Task: estimate the SevenNet-l3i5 (machine-learned potential) result for SbTiO<sub>3</sub> in Pm-3m (under an applied pressure of 4 GPa).
Answer: mean atomic volume 12.0 Å3/atom

Q: What does r²SCAN give for Mg2SSe in P-4m2 (+2.4% biaxial strain in the (001) plane)?
A: The mean atomic volume is 24.6 Å3/atom.

Q: What does Tersoff (force field) give for ordered Si<sub>0.5</sub>Ge<sub>0.5</sub> in Pmma (ε<sub>biax</sub> = -1.2% in the (100) plane)?
A: The mean atomic volume is 20.9 Å3/atom.

Task: estimate the Tersoff (force field) result for Si<sub>7</sub>C in Amm2 (ε<sub>biax</sub> = -3.6% in the (001) plane).
Answer: mean atomic volume 16.3 Å3/atom

Q: What does PET-OMat-S (machine-learned potential) give for Ag<sub>2</sub>PdSn in P3m1?
A: The mean atomic volume is 19.2 Å3/atom.

Q: What does PBEsol give for LaLuAl<sub>2</sub>O<sub>6</sub> in R32?
A: The mean atomic volume is 10.4 Å3/atom.

Task: estimate the LAK result for K<sub>2</sub>RbSbCl<sub>6</sub> in Fm-3m.
Answer: mean atomic volume 36.7 Å3/atom

Task: estimate the vdW-DF result for wolframite-type nickel(II) tungstate (AFM, alternating (100) planes).
Answer: mean atomic volume 11.3 Å3/atom
When NiWO4 (P2/c) is measured, the volume is 10.65 Å³/atom (diffraction).

Q: What does PET-OMat-S (machine-learned potential) give for Sr<sub>2</sub>HfSnO<sub>6</sub> in P4/mmm (under an applied pressure of 6 GPa)?
A: The mean atomic volume is 13.5 Å3/atom.

Task: estimate the PBEsol result for NbTi<sub>3</sub>Si<sub>3</sub>Ge in Pm.
Answer: mean atomic volume 14.9 Å3/atom

Task: estimate the rigid-ion Morse (force field) result for TiSiO<sub>4</sub> (titanium orthosilicate) in F-43m.
Answer: mean atomic volume 20.0 Å3/atom

Task: estimate the r²SCAN result for ordered KTa<sub>0.5</sub>Nb<sub>0.5</sub>O<sub>3</sub> in P4mm (ε<sub>biax</sub> = -1% in the (001) plane).
Answer: mean atomic volume 12.7 Å3/atom